Al5AgMoW (space group P4/mmm, tetragonal), (100) biaxial strain, ε = +3.6%
functional: DFT-LDA
volume per atom: 15.5 Å^3/atom

LiBr (space group F-43m, cubic)
functional: RPBE+D3
volume per atom: 24.9 Å^3/atom
observed: LiBr (Fm-3m): volume 20.81 Å³/atom (diffraction)

FeMgCaH6 (space group F-43m, cubic)
functional: DFT-LDA
volume per atom: 7.9 Å^3/atom

PdNiGeSi (space group Pm), at 9 GPa
functional: MACE-MPA-0 (machine-learned potential)
volume per atom: 13.5 Å^3/atom

WSe3 (space group P6/mmm, hexagonal)
functional: PET-OMAD-S (machine-learned potential)
volume per atom: 31.4 Å^3/atom

Ti2LaCsS6 (space group P-6m2, hexagonal)
functional: DFT (PBEsol)
volume per atom: 21.1 Å^3/atom

V2CaO6 (space group Fm-3m, cubic)
functional: DFT (PBE)
volume per atom: 11.5 Å^3/atom

Ba2Ti2Fe2As4O (space group I4/mmm), +1.2% biaxial strain in the (001) plane
functional: CHGNet 0.3.0 (machine-learned potential)
volume per atom: 20.5 Å^3/atom
observed: unstrained Ba2Ti2Fe2As4O (I4/mmm): volume 20.16 Å³/atom (298 K, diffraction)

SrTeO3 (space group P21/m, monoclinic)
functional: DFT (PBEsol)
volume per atom: 16.1 Å^3/atom
observed: SrTeO3 (C2): volume 17.89 Å³/atom (295 K, diffraction)

NdTe (space group Fm-3m)
functional: PET-OMat-S (machine-learned potential)
volume per atom: 32.2 Å^3/atom
observed: volume 30.69 Å³/atom (diffraction)

zinc-blende SiGe
functional: GFN1-xTB (tight binding)
volume per atom: 23.1 Å^3/atom

LuYSe2F2 (space group R-3m, rhombohedral), (0001) biaxial strain, ε = +1.6%
functional: r2SCAN+D3(BJ)
volume per atom: 20.8 Å^3/atom